DFT results

Ag2AuIn [P4/mmm] | rev-vdW-DF2 | mean atomic volume: 18.4 A^3/atom
TaN [P-62m], -0.8% biaxial strain in the (0001) plane | HISS+SOC | mean atomic volume: 11.0 A^3/atom [observed: unstrained TaN (P-62m): volume = 11.34 Å³/atom (diffraction)]
Nb3VC2Si2 [Pm] | SOGGA | mean atomic volume: 13.0 A^3/atom
cubic CaZrF6 | DFT (r2SCAN) | mean atomic volume: 19.4 A^3/atom
ZrS3 [P2_1/m] | HSE06+D3 | mean atomic volume: 21.1 A^3/atom
CaZnO2 [Pnma] | DFT (r2SCAN) | mean atomic volume: 11.9 A^3/atom
MoRu7 [P-6m2] | SevenNet-0 (machine-learned potential) | mean atomic volume: 14.3 A^3/atom
V3Ru [Immm] | r²SCAN+SOC | mean atomic volume: 13.2 A^3/atom
Fe7Al2 [P-3m1], at a pressure of 9 GPa | MEAM (force field) | mean atomic volume: 11.4 A^3/atom
Sc3S2 [R-3m], uniaxial strain ε = -1.2% along [0001] | DFT (LDA) | mean atomic volume: 18.3 A^3/atom
Cl [P21/c] | rVV10 | mean atomic volume: 26.2 A^3/atom [observed: Cl (Cmce): volume = 28.86 Å³/atom (113 K, diffraction)]
Co2ZrGe2 [I4/mmm], -0.8% (110) biaxial strain | HSE03 | mean atomic volume: 14.1 A^3/atom
InSb3STe3Se2 [Cm] | rVV10 | mean atomic volume: 30.5 A^3/atom
WCo [Pmma], +1.5% biaxial strain in the (001) plane | LDA+SOC | mean atomic volume: 12.6 A^3/atom
TiIr7 [Fm-3m], -1% (001) biaxial strain | DFT (r2SCAN) | mean atomic volume: 14.1 A^3/atom
CsCa2TaO5 [Immm] | CAM-B3LYP | mean atomic volume: 15.1 A^3/atom
YLuV2Se8 [I-4], +0.75% (001) biaxial strain | PET-MAD-S 1.6 (machine-learned potential) | mean atomic volume: 24.8 A^3/atom
AgAl5 [P2/m] | PET-OMat-S (machine-learned potential) | mean atomic volume: 16.7 A^3/atom
Mg2Hg3S4Te [R3m] | DFT-PBEsol | mean atomic volume: 26.2 A^3/atom
RuSi2Al6 [P-62m] | HSEsol | mean atomic volume: 15.6 A^3/atom
Mg2GeSe4 [Fd-3m], at a pressure of 4.5 GPa | r²SCAN+D3(BJ)-ATM | mean atomic volume: 21.4 A^3/atom
Zr2Se [P6_3/mmc] | SevenNet-0 (machine-learned potential) | mean atomic volume: 21.9 A^3/atom [observed: Zr2Se (Pnnm): volume = 19.98 Å³/atom (diffraction)]
Cs2K2Mg4Sb3As [I4mm] | ωB97X | mean atomic volume: 33.9 A^3/atom
HfAl2Si [I-4m2] | TPSS | mean atomic volume: 16.1 A^3/atom
BiInSb2Te6 [Imm2] | SevenNet-l3i5 (machine-learned potential) | mean atomic volume: 33.4 A^3/atom
Sc4InGaN2 [P-6m2] | DFT (r2SCAN) | mean atomic volume: 16.4 A^3/atom
ordered Ba0.8Sr0.2Te [I4/mmm] | DFT (r2SCAN) | mean atomic volume: 42.9 A^3/atom
CaLaPS [R3m] | PET-MAD-S 1.6 (machine-learned potential) | mean atomic volume: 25.9 A^3/atom
CoB [P6_3/mmc] | DFT-PBEsol | mean atomic volume: 7.9 A^3/atom [observed: CoB (Pnma): volume = 7.86 Å³/atom (diffraction)]
orthorhombic LaGaO3 [Pnma] | r²SCAN+D4 | mean atomic volume: 11.7 A^3/atom [observed: volume = 11.74 Å³/atom (diffraction)]
Ge4SSeTe2 [R3m], at a pressure of 3 GPa | DFT-PBEsol | mean atomic volume: 22.0 A^3/atom
MgAuIn [F-43m] | PET-OMAD-S (machine-learned potential) | mean atomic volume: 22.2 A^3/atom